GGA-PBEsol run on In2Ir (I4/mcm) finished: c-axis resistivity–mean free path product = 12.97 10⁻¹⁶ Ω m², Poisson's ratio (Voigt–Reuss–Hill average) = 0.326, longitudinal wave speed cL in a polycrystal = 3.852 km/s, S-wave velocity of the polycrystalline material = 1.959 km/s, elastic Debye temperature θD = 242.2 K
r2SCAN+D3(BJ)-ATM run on thortveitite (scandium disilicate) (C2/m), under biaxial strain of +1.5% in the (100) plane finished: strain energy per atom = 4.238 meV per atom, average of the two in-plane principal stresses (tension taken as positive) = 3.945 GPa
HSE06 hybrid DFT run on MgLaAg2 (R-3m) (remark: doubtful: it includes the strain energy of another functional's geometry) finished: heat of formation = -0.29 eV/atom
r2SCAN meta-GGA run on SnPb5S2Te4 (Pm), (100) in-plane biaxial strain of -3.6%, no out-of-plane cell relaxation finished: average nearest-neighbour interatomic distance = 2.999 angstrom, shortest bond length from Pb to its first coordination sphere = 2.941 angstrom, distance from lead to the furthest atom in its first coordination sphere = 3.319 angstrom
HSE06 hybrid DFT run on Sn3P4 (P-43m) finished: computed electronic band gap = 1.53 eV
PET-OMat-S (machine-learned potential) run on Cr7Ge (Pm-3), under biaxial strain of +1% in the (001) plane finished: minimum optical phonon frequency ω_min at the Γ point (imaginary modes negative) = 146.8 cm^-1
sX-LDA run on HgAuCsTe2 (Cmme) finished: computed direct gap Eg,dir = 1.700 eV
GGA-PBEsol run on ZrTl2F6 (P-3m1), under biaxial strain of +1% in the (0001) plane finished: minimum optical phonon frequency ω_min at the Γ point (imaginary modes negative) = -30.15 cm^-1, orientationally averaged electronic relative permittivity εr,∞ = 3.049, isotropically averaged refractive index n(λ → ∞) = 1.746, birefringence Δn (ne − no) = -0.040
GGA-PBEsol run on SnRhNb half-Heusler, ε_[111] = +0.75%, uniaxial finished: volume = 19.2 Å^3/atom [measured: unstrained SnRhNb (F-43m): volume 19.21 Å³/atom (diffraction)]
r2SCAN meta-GGA run on MoZnN2 (P6_3/mmc), under biaxial strain of -0.5% in the (0001) plane finished: strain energy per atom = 1.083 meV per atom, average of the two in-plane principal stresses (tension taken as positive) = -3.440 GPa
PET-OMat-S (machine-learned potential) run on Sn4S6SeTe (R3m) finished: elastic tensor component C44 = 20.41 GPa, Poisson's ratio (Voigt–Reuss–Hill average) = 0.233, longitudinal wave speed cL in a polycrystal = 3.769 km/s, S-wave velocity of the polycrystalline material = 2.224 km/s, elastic Debye temperature θD = 247.7 K
GGA-PBEsol run on KGeP (P3m1) finished: volume = 24.7 Å^3/atom
GGA-PBEsol run on GaScO3 (R32) finished: bulk modulus K = 201 GPa
HSE06 hybrid DFT run on La3NOSe2 (C2/m) finished: computed electronic band gap = 2.69 eV
HSE06 hybrid DFT run on In2C3N6 (C2/m) finished: computed direct gap Eg,dir = 2.614 eV
GGA-PBEsol run on ZnCd3Se3Te (P3m1) (remark: without LO-TO splitting) finished: ω_max(Γ) = 217 cm^-1
GGA-PBEsol run on CdKSbBrF5 (P1) finished: computed electronic band gap = 3.64 eV
GGA-PBEsol run on chalcopyrite CuBS2, under biaxial strain of +3% in the (110) plane (remark: without LO-TO splitting) finished: ω_max(Γ) = 639 cm^-1
HSE06 hybrid DFT run on TlNa2PSe4 (I-42m) finished: volume = 28.8 Å^3/atom
GGA-PBEsol run on NiRbSe2 (I-4m2) finished: volume = 24.5 Å^3/atom
HSE06 hybrid DFT run on CdPb2S3 (Immm), under biaxial strain of +1.5% in the (001) plane finished: computed direct gap Eg,dir = 1.742 eV, strain energy per atom = 3.719 meV per atom, average of the two in-plane principal stresses (tension taken as positive) = 1.596 GPa
r2SCAN meta-GGA run on antiperovskite InSc3N (Pm-3m), -3.6% [110] uniaxial strain, lateral dimensions fixed (remark: without LO-TO splitting) finished: ω_max(Γ) = 528 cm^-1
GFN1-xTB (tight binding) run on wurtzite SiGe (P63mc) finished: highest zone-center phonon frequency of the computed cell = 332.9 cm^-1, ΔE_mix vs. P63/mmc Si and P63/mmc Ge = -49.62 meV per atom
r2SCAN meta-GGA run on Rh3CuGa2 (P-3m1) finished: minimum optical phonon frequency ω_min at the Γ point (imaginary modes negative) = 133.8 cm^-1